Computed values

[PBE] Ag₃BO₃ [R3̄c], Zn-for-Ag substitution, 1 in 12: computed widest gap near the Fermi level = 0.499 eV, computed gap between filled and empty levels = 0.000 eV
[LDA] KMo₂AgC₂ [P6̄m2]: density of states within about 0.4 eV of the Fermi level = 0.697 states/eV per atom
[PBEsol] (001)-oriented C49-TiSi₂ surface, 8.9 Å film (remark: doubtful): density of states within about 0.2 eV of the Fermi level = 0.351 states/eV per atom
[PET-OMAD-S (machine-learned potential)] rock-salt YSe: volume = 23.0 Å³/atom; vs experimental value: volume 23.76 Å³/atom (diffraction)
[PBE] Al2Cu [P-3m1], (10-10) surface, 12.5 Å film: density of states within about 0.2 eV of the Fermi level = 0.353 states/eV per atom
[r2SCAN] Y₂Mn₂AlSb [Amm2] (remark: doubtful: it includes the strain energy of another functional's geometry): formation energy = -0.47 eV/atom
[HSEsol] half-Heusler ThPtSn, Zr-for-Th substitution, 1 in 8: computed widest gap near the Fermi level = 1.080 eV, computed gap between filled and empty levels = 1.080 eV
[PBEsol] ordered In₀.₂₅Al₀.₇₅N [P3m1], neutral N vacancy (site 2 of 4), 32-atom cell: mean outward shift of the defect site's first shell of neighbours = 0.051 Å, largest shift of a host atom = 0.249 Å
[revPBE+D3(BJ)] ordered Hg₀.₅Cd₀.₅Te [P4̄m2]: volume = 34.6 Å³/atom
[PET-OMat-S (machine-learned potential)] Ti₄Fe₃Co [Im3̄m]: formation energy = -0.41 eV/atom
[HSE06] (100)-oriented antiferrodistortive SrTiO₃ surface, 8.2 Å film: computed smallest direct gap = 4.016 eV; vs experimental value: bulk SrTiO3 (perovskite, I4/mcm): band gap 3.26 eV (single crystal, 3 K, optical absorption)
[PBEsol] ordered ZnSn₀.₅Ge₀.₅O₃ [R3], neutral Sn vacancy, 40-atom cell: net spin moment of the cell = 4.002 μB, largest spin moment on one atom = 0.327 μB
[r2SCAN] PdAuCuSn2 [P3m1], (11-20) surface, 6.7 Å film: mean distance to the nearest neighbour = 2.640 Å, distance between the film's outermost nuclei = 4.954 Å, shortest distance between two atoms = 2.587 Å
[PBE] (112̄0)-oriented KGdOSe surface [R3m], 7.7 Å film: largest spin moment on one atom = 6.778 μB
[PBEsol+D3(BJ)] ordered InSe₀.₇₅S₀.₂₅ [Pm] (remark: doubtful: it includes the strain energy of another functional's geometry): formation energy = -0.50 eV/atom
[PBE] (110)-oriented Fe₂NiNO surface [I4mm], 5.9 Å film: mean distance to the nearest neighbour = 1.899 Å, distance between the film's outermost nuclei = 4.173 Å, shortest distance between two atoms = 1.815 Å
[PBE] ordered Ta₀.₅Nb₀.₅Al₃ [C2/m], neutral Nb on the Al site (next to 8 Al, 3 Nb and 1 Ta), 24-atom cell: density of states within about 0.4 eV of the Fermi level = 0.326 states/eV per atom
[LDA] WTiO₄ [I4̄m2]: lattice constant a = 3.881 Å, lattice constant c = 8.438 Å, density = 7.728 g/cm³, mean distance to the nearest neighbour = 1.941 Å, shortest distance between two atoms = 1.941 Å
[r2SCAN] beta-Ti₃Au, Cu-for-Au substitution, 1 in 8: substitution energy = 1.46 eV
[PBE] ordered Hf₀.₅Zr₀.₅N [P1̄], neutral N vacancy (next to 4 Hf and 2 Zr), 32-atom cell, from the pure elements (remark: doubtful): formation energy = 2.98 eV
[PBE0@PBE] ordered In₀.₅Ga₀.₅Se [R3m], ultrathin sheet, 1 layer: computed band gap = 3.01 eV
[r2SCAN] TaCo2Cu [P3m1]: computed band gap = 0.00 eV
[HSE06] (110)-oriented zinc-blende AlN surface, 9.3 Å film: computed band gap = 3.86 eV; vs experimental value: bulk AlN (zinc blende, F-43m): band gap 5.34 eV (indirect)
[LDA] ordered Mg₀.₆Hg₀.₄S₀.₄Te₀.₆ [Cm]: mean electron effective mass = 0.11 m_e